First-principles data

Ge (germanium) | LDA | volume 22 Å³ per atom; vs experiment: volume 22.64 Å³/atom (298 K, diffraction)
tetragonal zirconia, -1.5% (110) biaxial strain | PET-OMat-S (machine-learned potential) | energy relative to the unstrained cell 6.129 meV/atom | mean in-plane stress, positive in tension -5.913 GPa
CeIr5 (P6/mmm), at 20 GPa | MACE-MPA-0 (machine-learned potential) | volume 17 Å³ per atom; vs experiment: CeIr5 (P6/mmm) at ambient pressure: volume 17.43 Å³/atom (diffraction)
SnGe6C (P3m1) | LDA (remark: doubtful: it includes the strain energy of another functional's geometry) | formation energy 0.3 eV per atom